ordered Sc₀.₅In₀.₅N (Pmmn, no. 59); revPBE0+SOC; calculated minimum direct band gap: 3.894 eV
6H-SiC (P63mc), +3% biaxial strain in the (11-20) plane; GFN1-xTB (tight binding); volume: 11.8 Å^3/atom [experiment: unstrained SiC (6-layer polytype, P63mc): volume = 10.36 Å³/atom (diffraction)]